DFT results

compound  symmetry  case  method  remark  result  experiment
CdZnGeO₄  Pmma, #51  using the CdZnSnO₄ cell parameters  DFT-PBE  -  mean nearest-neighbour (NN) spacing 2.026 angstrom; ⟨dNN⟩ (Ge site, 6-fold coordination) 2.047 angstrom  -
YScSb₄  Amm2, #38  pressurized to 1.5 GPa  PET-OMat-S (machine-learned potential)  -  volume per atom 25.4 Å³/atom  -
WGe₂SiO₈  Cmm2, #35  -  PET-OMAD-S (machine-learned potential)  -  volume per atom 9.7 Å³/atom  -
titania  Pnma, #62  -  DFT-PBE  -  conduction-band effective mass 2.50 m₀  TiO2 (anatase, I41/amd): electron mass 1 m_e (single crystal)
NbMo₂ReS₈  -  2D sheet  DFT-PBE  -  E_vac − E_CBM 4.47 eV  -
Zr₃Ge₃N₈  Imm2, #44  -  r2SCAN+D3(BJ)-ATM  without LO-TO splitting  maximum zone-center phonon frequency (no LO-TO splitting) 882 cm⁻¹  -
LiAgAu₂Br₈  P1̄, #2  -  SevenNet-0+D3(BJ) (machine-learned potential)  -  formation energy from the elements -0.64 eV atom⁻¹  -
lead metaniobate  R3, #146  under biaxial strain of +1% in the (0001) plane  PET-OMAD-S (machine-learned potential)  -  volume per atom 13.8 Å³/atom  unstrained PbNb2O6 (R3m): volume 13.62 Å³/atom (diffraction)
rock-salt silicon carbide  Fm3̄m, #225  -  DFT-PBE  -  density of states within about 0.2 eV of the Fermi energy 0.152 states/eV per atom; avg. Fermi velocity vF 4.975 10⁵ m/s; Hill shear modulus 197.7 GPa; VRH-averaged elastic modulus E 462.8 GPa; single-crystal elastic constant C11 380.9 GPa; single-crystal elastic constant C12 160.6 GPa  SiC (alpha, P63mc): shear modulus 178 GPa (ceramic, 298 K, sintered, >98 wt% SiC, bulk density 3.14-3.18 g/cm3); SiC (phase not stated): Young's modulus 470 GPa (293 K)
ordered PbZr₀.₅Ti₀.₅O₃  Pmm2, #25  under biaxial strain of +0.5% in the (100) plane  DFT-PBEsol  -  volume per atom 13.6 Å³/atom  -
Os₂CdZn₄Ga  R3̄m, #166  pressurized to 8 GPa  PET-OMAD-S (machine-learned potential)  -  volume per atom 13.6 Å³/atom  -
SnSi3O8  Pmm2  +1% uniaxial strain along [001]  DFT-PBE  -  conduction-band effective mass 0.33 m₀  -
VFeSb  F-43m  on the lattice of NbFeSb  DFT (LDA)  without LO-TO splitting  maximum zone-center phonon frequency (no LO-TO splitting) 247 cm⁻¹  -
Hf2Zr3TaN6  P3m1  -  DFT-PBE  -  formation energy from the elements -1.60 eV atom⁻¹  -
inverse Heusler Mn₂NiSi  F4̄3m, #216  -  DFT-PBE  not the ground state  magnetic moment per atom 0.95 Bohr magnetons per atom  -
MnPd₂  Pnma, #62  -  DFT-PBEsol  -  density of states within about 0.4 eV of the Fermi energy 0.546 states/eV per atom; maximum spin magnetic moment on a single atom 3.765 μB  ordered moment 4 μB (orthorhombic, powder, for Mn, sample with 32 at% Mn, neutron diffraction)
ZrNi6Si6  P6/mmm  +1.5% uniaxial strain along [0001]  GFN1-xTB (tight binding)  -  volume per atom 14.3 Å³/atom  -
TaO₂H  P4/mmm, #123  using the TaO₂F cell parameters  HSE06@PBE  -  theoretical smallest valence-to-conduction band gap at the same k-point 2.899 eV  -
CuPt-ordered InGaAs2  R3m  -  PET-OMAD-S (machine-learned potential)  -  volume per atom 25.5 Å³/atom  -
TaVO5  P2/m  +3% biaxial strain in the (001) plane  DFT-PBEsol  -  volume per atom 16.4 Å³/atom  unstrained TaVO5 (Pnma): volume 16.19 Å³/atom (diffraction)
NbMo3N4  P-3m1  -  DFT-PBE  -  density of states within about 0.2 eV of the Fermi energy 0.460 states/eV per atom  -
InGaSe2  I222  -  PET-OMAD-S (machine-learned potential)  -  volume per atom 24.4 Å³/atom  -
Ga₂CS  P3m1, #156  ε_biax = +3% in the (0001) plane, all other strains zero  PET-OMAD-S (machine-learned potential)  -  lowest Γ-point phonon frequency excluding acoustic modes (imaginary reported as negative) 102.9 cm⁻¹  -
luzonite-type In₀.₂₅Ga₀.₇₅N  -  -  DFT-PBE  -  lowest Γ-point phonon frequency excluding acoustic modes (imaginary reported as negative) 145.9 cm⁻¹  -